{"formula": "BeMn3Te4", "sg": "P3m1", "case": "on the lattice of BeCd3Te4", "xc": "DFT-HSE06", "calculated band gap Eg [eV]": 1.84}
{"formula": "monoclinic dibismuth tritelluride", "sg": "P2_1/m, #11", "xc": "WC", "lowest ω_opt(Γ) (< 0 if imaginary) [cm⁻¹]": 33.75}
{"formula": "tetragonal Ga2Se2Te", "sg": "I4_1md, #109", "case": "ε_biax = -1.5% in the (110) plane", "xc": "PET-MAD-S 1.6 (machine-learned potential)", "lowest ω_opt(Γ) (< 0 if imaginary) [cm⁻¹]": 49.33}
{"formula": "tetragonal FeZnSb", "sg": "P4/nmm, #129", "xc": "r²SCAN-L", "near-Fermi-level density of states (DOS, window half-width ≈ 0.2 eV) [states/eV per atom]": 0.633}
{"formula": "BaRaCaWO6", "sg": "F-43m", "xc": "DFT-PBEsol", "calculated band gap Eg [eV]": 2.80}
{"formula": "monoclinic MgSbSe2I", "sg": "C2/m, #12", "case": "uniaxial strain ε = +1.6% along [100]", "xc": "DFT-r2SCAN", "remark": "without LO-TO splitting", "ω_max(Γ) [cm⁻¹]": 261}
{"formula": "cubic GaBi3O", "sg": "Pm-3m, #221", "xc": "DFT-r2SCAN", "enthalpy of formation [eV/atom]": 0.06}
{"formula": "cubic mercuric peroxide", "sg": "Pa-3, #205", "case": "external pressure of 10 GPa", "observed": "HgO2 (Pbca) at ambient pressure: volume 14.62 Å³/atom (diffraction)", "xc": "DFT-PBEsol", "volume [Å³/atom]": 12.6}